Simulation summary

Formula  Space group  System  Functional  Remark  Result  experiment
PtCoAl  I4mm  (100) surface, 5.5 Å film  PBEsol  -  magnetic moment 0.58 μ_B/atom  -
rhombohedral FeBi₂Se₄  #166  -  LDA  -  mean atomic volume 24.6 Å3/atom  -
trigonal Ga₆As₂PSb₃  #157  -  r2SCAN  -  mixing energy relative to Ga₂AsSb and Ga₂PSb in the P3m1 structure -1.362 meV atom⁻¹  -
Cs2Ca2BrCl5  I4/mmm  -  PET-OMat-S+D3(BJ) (machine-learned potential)  -  bulk modulus K 25 GPa  -
rhombohedral magnesium indium selenide (MgIn₂Se₄)  #166  free-standing 2D crystal, layer count 1  rev-vdW-DF2  -  E_vac − E_CBM 4.80 eV  -
trigonal elemental selenium  #152  Sb_Se center, 1/27 substitution  r²SCAN+D3(BJ)  -  lattice parameter a 4.269 Å; c lattice constant 5.076 Å; ⟨d_NN⟩ (dopant site, 2-fold coordination) 2.624 Å; change in cell volume per atom -1.745 %  -
orthorhombic FeNiB₂  #31  -  LDA  -  mean atomic volume 7.5 Å3/atom  -
InSe  Pnnm  -  r2SCAN  doubtful: it includes the strain energy of another functional's geometry  ΔH_f -0.63 eV per atom  InSe (phase not stated): formation enthalpy -28 kcal/mol, or -0.607 eV/atom (298 K)
NaLiMo2O6  R32  -  PET-MAD-S 1.6 (machine-learned potential)  doubtful: the cell and its end members may not have kept one structure  mixing energy relative to NaMoO₃ and LiMoO₃ in the R3̄c structure 19.55 meV atom⁻¹  -
rock-salt lead(II) selenide  #225  (110) surface plane, 4.4 Å thin film  PBE  -  specific surface energy 0.18 J/m²  -
orthorhombic HfZrC₂  #59  v_C (q = 0) center (next to 2 Hf and 4 Zr), 32-atom host supercell  LAK  -  N(E) within ~0.4 eV of E_F 0.165 states/eV per atom  -
GaAl2N3  Pmmm  -  PBE  -  calculated maximum gap around the Fermi energy 1.783 eV; calculated energy gap between occupied and unoccupied states 1.783 eV  GaAl2N3 (alloy, P63mc): band gap 4.87 eV (film, optical transmittance and reflectance)
monoclinic TaW₃Ag  #8  -  PBEsol  -  lattice parameter a 13.27 Å; lattice parameter b 4.552 Å; c lattice constant 2.702 Å; density ρ 17.24 g cm⁻³; average nearest-neighbor distance ⟨d_NN⟩ 2.702 Å; interaxial angle β in the conventional cell 97.36 deg  -
rhombohedral GaAlO₃  #161  (112̄0) surface plane, 9.8 Å thin film  PBE+D3  doubtful: it includes the strain energy of another functional's geometry  specific surface energy 2.07 J/m²  -
FeAl  -  (110) film, about 8 Å thick, with Rh for the outermost Al  PBEsol  -  N(E) within ~0.2 eV of E_F 1.074 states/eV per atom; spin polarisation of the electronic states near the Fermi level -45.98 %; highest spin magnetic moment among all atomic sites 2.962 Bohr magnetons  -
rhombohedral RhPt  #166  (112̄0) surface plane, 8.2 Å thin film  PBEsol  -  specific surface energy 2.51 J/m²  -
boron nitride (BN)  -  v_N (q = 0) center in a sheet, 32-atom simulation cell, biaxially strained in-plane by +1.6%  PBE0@PBE  -  IP 3.48 eV  -
orthorhombic AlGa₂As₃  #36  (010) surface plane, 3.5 Å thin film  HSE06@PBE  -  IP 5.87 eV  -
Zn5S2Se2Te  Imm2  -  r2SCAN  -  lattice parameter a 4.004 Å; lattice parameter b 4.005 Å; c lattice constant 28.05 Å; density ρ 4.995 g cm⁻³; average nearest-neighbor distance ⟨d_NN⟩ 2.425 Å; smallest interatomic separation 2.367 Å  -
trigonal Mg₂ZnO₃  #164  (112̄0) surface plane, 7.5 Å thin film  PBEsol  -  E_vac − E_CBM 3.45 eV  -
rhombohedral ReRu  #166  Ru_Re (q = 0) center, Re-rich environment, 32 atoms per supercell  SevenNet-0 (machine-learned potential)  -  formation energy E_f 0.19 eV  -
2H-molybdenum(IV) telluride  #194  free-standing 2D crystal, 2-layer stack  PBE  -  calculated band gap E_g 0.96 eV  MoTe2 (P63/mmc): optical gap 1.1 eV (monolayer, direct)
cubic SrZrO3  Pm-3m  -  PBE  -  mean atomic volume 14.6 Å3/atom  SrZrO3 (Pnma): volume 13.79 Å³/atom (diffraction)
HfSnS2Se2  Pm  sheet, 1 layer  PBE+D3(BJ)  -  energy of cleavage 0.35 J/m²  -